DFT results

With LDA, we obtain for monoclinic PbGe3Se4 in Pm ((001) in-plane biaxial strain of +3%) a calculated E_gap of 0.89 eV.
Calculations on beta′-AgZn in Pm-3m ((001) in-plane biaxial strain of -2.25%) with r²SCAN yield a calculated E_gap of 0.00 eV. When unstrained AgZn (phase not stated) is measured, the band gap is 0 eV (metallic, no gap).
Calculations on orthorhombic VSe (vanadium(II) selenide) in Cmcm with HSE06 yield a calculated E_gap of 2.22 eV.
With GLLB-SC, we obtain for rhombohedral SrZrO3 (strontium zirconium trioxide) in R3m a calculated E_gap of 6.54 eV.
Calculations on hexagonal zinc monoselenide ((0001) in-plane biaxial strain of -2%) with PBE yield a calculated E_gap of 1.20 eV. In the lab, ZnSe (P63mc) shows a band gap of 2.87 eV (at 15 K, by transmission spectroscopy, on a single crystal).
With PBEsol, we obtain for monoclinic PdPtGeSi in Pm ((001) in-plane biaxial strain of +0.5%) a calculated E_gap of 0.00 eV.
With HSE06, we obtain for monoclinic Ge3SiO8 in C2/m a calculated E_gap of 4.12 eV.
Calculations on MgZnO2 in R3m (at 12 GPa) with GW (G0W0@PBE) yield a calculated E_gap of 3.63 eV. When MgZnO2 (alloy, P63mc) is measured, the band gap is 4.5 eV (film).
With HSE03, we obtain for ZrO2 in Pca21 a calculated E_gap of 5.28 eV. As measured, ZrO2 (phase not stated) has a band gap of 5.6 eV (nominal reported gap).
With AM05, we obtain for orthorhombic In3NPAs in Imm2 (sheared by +2.25% between the [010] and [001] axes) a calculated E_gap of 0.00 eV.
With r²SCAN, we obtain for tetragonal AgCuSn in I4/mmm ([110] axis strained by +2%, remaining dimensions unchanged) a calculated E_gap of 0.00 eV.
Calculations on rhombohedral Pb2SeTe in R-3m with HSE06 yield a calculated E_gap of 0.90 eV. Experimentally, PbSe0.5Te0.5 (alloy, Fm-3m) has a band gap of 0.3 eV (300 K, optical gap).